Simulation summary

monoclinic ordered Hf<sub>0.5</sub>Ti<sub>0.5</sub>O<sub>2</sub> [C2/m, #12] was studied in PBE, where its volume equals 13.4 Å³/atom. Within PBEsol, rhombohedral CoSnSb<sub>2</sub> [R3m, #160] is found to have a volume of 27.2 Å³/atom. tetragonal Au<sub>2</sub>ZnSnSe<sub>4</sub> [I-42m, #121] was studied in MACE-MPA-0 (machine-learned potential), where its volume equals 27.0 Å³/atom. Within LDA, tetragonal ordered Cd<sub>0.6</sub>Zn<sub>0.4</sub>O [I4/mmm, #139] is found to have a volume of 11.6 Å³/atom. Within LDA, SnGe2SiO8 [C2/m] (-3% biaxial strain in the (001) plane) is found to have a volume of 9.1 Å³/atom. orthorhombic Tl<sub>2</sub>Ga<sub>2</sub>SeTe<sub>3</sub> [Fmm2, #42] was studied in PBE, where its volume equals 31.3 Å³/atom. Measurements on Li2PtGa (F-43m) find a volume of 13.97 Å³/atom (diffraction). Within PBE, cubic Li<sub>2</sub>PtGa [F-43m, #216] is found to have a volume of 13.9 Å³/atom. Within PBEsol, Cd6STe5 [P-4m2] is found to have a volume of 32.6 Å³/atom. Within MEAM (force field), cubic MnFe<sub>3</sub> [Pm-3m, #221] (+0.5% isotropic strain within the (001) plane) is found to have a volume of 11.9 Å³/atom. Within PET-OMAD-S (machine-learned potential), monoclinic ordered Ge<sub>0.25</sub>Si<sub>0.75</sub> [C2/m, #12] is found to have a volume of 20.6 Å³/atom. When AgZn (Pm-3m) is measured, the volume is 15.72 Å³/atom (diffraction). β′-AgZn [Pm-3m, #221] was studied in LDA, where its volume equals 14.5 Å³/atom. Measurements on unstrained CoF2 (P42/mnm) find a volume of 11.68 Å³/atom (diffraction). Within PBEsol, CoF2 [P42/mnm] (-1.5% biaxial strain in the (001) plane) is found to have a volume of 11.2 Å³/atom. Experimentally, InN (P63mc) at ambient pressure has a volume of 15.39 Å³/atom (diffraction). Within PBEsol, hexagonal InN [P-6m2, #187] (under 3 GPa pressure) is found to have a volume of 12.8 Å³/atom. InLu3O6 [Pm] was studied in PBE, where its volume equals 14.3 Å³/atom. orthorhombic ordered In<sub>0.8</sub>Ga<sub>0.2</sub>Sb [Imm2, #44] (+2.4% strain applied along the [001] axis) was studied in PBE, where its volume equals 35.4 Å³/atom. Within PBEsol, cubic HfPdAl [F-43m, #216] is found to have a volume of 19.3 Å³/atom.